Simulation summary

linzhiite (FeSi$_{2}$), -0.8% (001) biaxial strain / MS2 / volume per atom: 12.1 A^3/atom [observed: unstrained FeSi2 (P4/mmm): volume 12.47 Å³/atom (diffraction)]
NbAs$_{2}$ (C2/m), -3% (100) biaxial strain / HSE06 / calculated VBM–CBM gap: 0.00 eV [observed: unstrained NbAs2 (C2/m): band gap 0 eV (a metal, no gap)]
ZnBeGeSiAs$_{4}$ (I$\bar{4}$) / HSE03 / calculated VBM–CBM gap: 1.19 eV
PdPtFeTa (I$\bar{4}$m2), -2% (001) biaxial strain / EAM (force field) (remark: doubtful: it relaxed to a cell whose proportions differ from the given one's by over 8%) / volume per atom: 14.5 A^3/atom